Calculated properties

With PET-OMAD-S (machine-learned potential), we obtain for ordered Sn0.5Ge0.5 [Amm2] (-1.5% [100] uniaxial strain) (remark: doubtful: it relaxed to a cell whose proportions differ from the given one's by over 8%) an average volume per atom of 22.7 Å³ per atom.
With DFT-PBEsol, we obtain for CaTiIrAl intermetallic [P-42m] an average volume per atom of 16.6 Å³ per atom.
Calculations on Co2Ni7 intermetallic [P-31m] with EAM (force field) yield an average volume per atom of 11.0 Å³ per atom.
Calculations on COS [R3m] with r²SCAN+D3(BJ) yield an average volume per atom of 20.8 Å³ per atom.
Calculations on NbV5C4 (niobium vanadium carbide) [P4/m] with GFN1-xTB (tight binding) (remark: doubtful: it relaxed to a cell whose proportions differ from the given one's by over 8%) yield an average volume per atom of 9.0 Å³ per atom.
Calculations on Sc2AuAl intermetallic [P4/mmm] with HISS+SOC yield an average volume per atom of 19.5 Å³ per atom.
Calculations on Mg4LaAl3 intermetallic [P4/mmm] with DFT-r2SCAN yield an average volume per atom of 24.1 Å³ per atom.
With rev-vdW-DF2, we obtain for In2Al2Ga2Te5Se [Cm] (+3% uniaxial strain along [010]) an average volume per atom of 31.9 Å³ per atom.
Calculations on MnS2 (manganese sulfide) [Fd-3m] with DFT-PBEsol yield an average volume per atom of 17.0 Å³ per atom. When MnS2 (Pa-3) is measured, the volume is 18.76 Å³/atom (diffraction).
Calculations on Ni3Ga intermetallic [I4/mmm] (+1.5% [110] uniaxial strain) with SOGGA11 yield an average volume per atom of 12.4 Å³ per atom.
Calculations on Rb2NbBr2I4 [C2/m] with DFT-r2SCAN yield an average volume per atom of 39.3 Å³ per atom.
Calculations on PbTe (lead telluride) [P63/mmc] with DFT-r2SCAN yield an average volume per atom of 43.1 Å³ per atom. Experimentally, PbTe (Fm-3m) has a volume of 33.90 Å³/atom (diffraction).